Simulation summary

We ran TASK on orthorhombic titanium orthosilicate (TiSiO4) (Cmmm, No. 65) (ε_biax = -0.8% in the (001) plane) and found that its computed bandgap is 1.92 eV.
When hexagonal lithium peroxide (P63/mmc, No. 194) (ε_biax = -1.5% in the (0001) plane) is calculated with r2SCAN meta-GGA, the computed E_g (direct) is 2.760 eV. Experiment gives unstrained LiO (P63/mmc) an optical gap of 3.0 eV (powder, 295 K, UV/Vis diffuse reflectance).
When monoclinic LaLuSc2O6 (Pm, No. 6) is calculated with r2SCAN meta-GGA (remark: doubtful), the hole effective mass m_h* harmonically averaged over directions is 1.459 m₀.
When orthorhombic HfSi2O6 (C222, No. 21) ([100]–[001] shear strain: +3.6%) is calculated with DFT (PBEsol), the strain energy per atom is 1.101 meV/atom and the shearing stress is 0.636 GPa.
We ran TPSS on FeCo3 (Pmm2) and found that its net magnetic moment μ is 1.80 μB per atom.
We ran DFT-LDA on tetragonal Sr2TiSnO6 (P4/mmm, No. 123) ([001]–[100] shear strain: +3.38%) and found that its hole effective mass m_h* harmonically averaged over directions is 1.104 m₀.
When rhombohedral Ga2Se2Te (R-3m, No. 166) is calculated with r2SCAN+D3(BJ), the near-Fermi-level density of states (DOS, window half-width ≈ 0.2 eV) is 0.256 states/eV per atom.
We ran PBE+D3(BJ) on trigonal Mo4S4SeTe3 (P3m1, No. 156) ([11-20]–[1-100] shear strain: +3%) and found that its nearest-neighbor distance averaged over all atoms is 2.510 Å, its minimum first-shell coordination distance d_min of Se is 2.525 Å and its longest Se–neighbour distance in the first coordination sphere is 2.548 Å.
When La2BiAlO6 (P4/mmm) is calculated with r2SCAN meta-GGA (remark: doubtful), the near-Fermi-level density of states (DOS, window half-width ≈ 0.2 eV) is 0.293 states/eV per atom.
We ran DFT (PBEsol) on orthorhombic Ti2TaNbB8 (Pmmm, No. 47) (ε_biax = +1.5% in the (100) plane) and found that its mean atomic volume is 8.9 Å³ per atom.
We ran HSEsol on a sheet of AgF2 and found that its computed bandgap is 0.00 eV.
When trigonal magnesium silicon nitride (MgSiN2) (P3m1, No. 156) is calculated with PBEsol+D3(BJ), the formation energy per atom is -1.16 eV per atom.